First-principles data

IrCoNiSi6 (space group I4mm, No. 107) by SevenNet-l3i5 (machine-learned potential) -> volume per atom 13.8 Å^3/atom
Ca2Ni6P5 (space group I4/mmm), As substituting for P (site 1 of 3), 20% As by PW91 -> electronic DOS in a window of about ±0.4 eV centered on the Fermi energy 0.572 states/eV per atom
(110)-oriented chalcopyrite CGSe surface (space group I-42d, No. 122), 3.9 Å thick film by GGA-PBE -> E_vac − E_VBM 5.44 eV
(110)-oriented gallium orthoniobate surface (space group C2/m, No. 12), 3.6 Å thick film by GGA-PBEsol -> E_surf 0.71 J/m^2
VNbSe4 (space group Cmmm, No. 65) by DFT-LDA -> magnetic moment per atom 0.01 Bohr magnetons per atom
ZrTiSe4 (space group P2/m, No. 10), neutral zirconium-on-titanium antisite defect, vs. pure elements, 24 atoms/cell by PET-OMat-S (machine-learned potential) (remark: doubtful: it includes the strain energy of another functional's geometry) -> defect formation energy -0.52 eV
Ag2CO3 (space group P21/m) by GGA-PBEsol -> volume per atom 12.3 Å^3/atom; vs expt.: volume 12.57 Å³/atom (diffraction)
NbPS (space group Immm, No. 71), neutral phosphorus vacancy, vs. pure elements, 30 atoms/cell by r²SCAN (remark: doubtful: it includes the strain energy of another functional's geometry) -> defect formation energy 1.47 eV
(10-10)-oriented Mn2NiO3 surface (space group P-3m1, No. 164), 8.0 Å thick film by GGA-PBE (remark: doubtful) -> WF 4.16 eV
WSSe (space group P-3m1), sheet, 1 layer by DFT-LDA -> theoretical band gap 1.72 eV; vs expt.: WSSe (P3m1): optical gap 1.89 eV (film, 1 layer, 4 K, reflectance contrast and photoluminescence)
Cd3SSe2 (space group Cm, No. 8), phosphorus incorporated on the sulfur sublattice (site 1 of 2), 1-in-6 replacement by r²SCAN -> energy of substitution 2.50 eV
Li4H8O4BrCl3 (space group Pm, No. 6) by GGA-PBEsol -> theoretical band gap 5.08 eV